DFT results

rhombohedral Ba4Pd4Li3AgZn4 (R3m) / PBEsol / energy of formation -0.4 eV/atom
rhombohedral Ru3Cu2Si5 (R-3m) / N12 (remark: doubtful: it includes the strain energy of another functional's geometry) / energy of formation -0.4 eV/atom
cubic K3SeO4F (P-43m), at the lattice parameters of K3TeO4F / HSEsol / theoretical band gap 5.9 eV
orthorhombic SrCaIrPtSn4 (Amm2) / HSE06 / density of states within about 0.2 eV of the Fermi level 0.302 states/eV per atom
Zr3Ru2Si4 (C2/m) / r²SCAN / energy of formation -0.9 eV/atom
orthorhombic SrSnO3 (Pnma) / r2SCAN+D3(BJ)-ATM / volume 13 Å³/atom; vs measured: volume = 13.07 Å³/atom (diffraction)
hexagonal Sc6IrTeSe (P-62c) / r²SCAN / lattice constant a 7.622 Å / lattice constant c 7.600 Å / density 5.807 g/cm³ / mean distance to the nearest neighbour 2.833 Å
tetragonal TaPd2Cu (P4/mmm), at the lattice parameters of TaAu2Cu / PBEsol+SOC / theoretical band gap 0.0 eV
hexagonal Nb2AlN (P6_3/mmc) / r2SCAN+rVV10 / density of states within about 0.2 eV of the Fermi level 0.262 states/eV per atom
Pt2ZnIn2 (P-3m1), at 8 GPa / HSE06 / volume 18 Å³/atom
NpN (Fm-3m) / LDA / net moment 1.3 μB/atom; vs measured: saturation moment per atom = 0.7 μB (NaCl type, extrapolated to 0 K)
tetragonal Ga3BP4 (I-42m), pressurized to 3 GPa / MVS / mean electron mass 0.35 m_e
orthorhombic K2SiAsP (Ima2), uniaxial [001] strain of -0.8% / r²SCAN / volume 28 Å³/atom
rhombohedral Zn5Hg2Se7 (R3m) / Stillinger-Weber (force field) (remark: without LO-TO splitting) / top optical phonon 329 cm-1
orthorhombic ordered Ge0.5Si0.5O2 (Fdd2), uniaxial [001] strain of -1.5% / PBEsol / hole mass (harmonic mean over directions) 3.536 m_e / energy relative to the unstrained cell 0.694 meV/atom / uniaxial stress, positive in tension -0.934 GPa
Li2CdGeSe2Te2 (Ama2) / rSCAN (remark: doubtful: it includes the strain energy of another functional's geometry) / energy relative to the Fmm2 order 106.1 meV/atom
tetragonal V2PdAg (P4/mmm) / MS1 / energy of formation 0.0 eV/atom
Ge2N2O (Cmc21), +2% uniaxial strain along [010] / PBE0@PBE / theoretical band gap 5.0 eV
trigonal MoPt3Se5Te3 (P3m1) / rev-vdW-DF2 / energy of formation -0.3 eV/atom
tetragonal Na2AlH5 (P4/mmm), +2.4% biaxial strain parallel to (110) / LDA / volume 12 Å³/atom
rhombohedral CsBrF2 (R-3m), at the lattice parameters of CsClF2 / PBEsol (remark: doubtful) / hole mass (harmonic mean over directions) 3.127 m_e
Pt2NiAgAl6 (P3m1) / optPBE-vdW / density of states within about 0.2 eV of the Fermi level 0.202 states/eV per atom
NaCd2GaO4 (I-42m) / HSE06 / theoretical smallest direct gap 2.485 eV / hole mass (harmonic mean over directions) 0.872 m_e
trigonal CsScMnBr6 (P312) / r²SCAN / mean electron mass 2.77 m_e
trigonal V2Pt3S4Se6 (P3m1) / HSE06+D3(BJ) / theoretical band gap 0.0 eV
tetragonal UFe2Si2 (I4/mmm), +2.25% biaxial strain parallel to (001) / r²SCAN (remark: doubtful) / volume 16 Å³/atom
trigonal MoSn2S2Se4 (P3m1), pressurized to 1.5 GPa / LDA / density of states within about 0.2 eV of the Fermi level 0.208 states/eV per atom
rhombohedral Mg2Ni3As (R-3m) / r2SCAN+rVV10 (remark: doubtful: it includes the strain energy of another functional's geometry) / energy of formation -0.4 eV/atom
orthorhombic Pt5Zn3 (Pbam), at the lattice parameters of Pt5Al3 / PBEsol / density of states within about 0.4 eV of the Fermi level 0.541 states/eV per atom / shear modulus (Hill average) 70.64 GPa / Young's modulus (Hill average) 190.8 GPa / Poisson's ratio (Hill average) 0.351 / longitudinal speed of sound in a polycrystal 4.263 km/s / transverse speed of sound in a polycrystal 2.045 km/s
trigonal RaHg2P2 (P-3m1) / PET-MAD-S 1.6 (machine-learned potential) / elastic constant C11 85.20 GPa / elastic constant C12 29.92 GPa / elastic constant C13 32.40 GPa / elastic constant C33 68.60 GPa / elastic constant C44 -19.31 GPa
Ir6LiAl5 (Cmmm), +1.5% uniaxial strain along [001] / LDA / density of states within about 0.4 eV of the Fermi level 0.208 states/eV per atom
Ni2Ag2In5Bi (P3m1), -1.5% biaxial strain in the (0001) plane / BEEF-vdW / density of states within about 0.2 eV of the Fermi level 0.470 states/eV per atom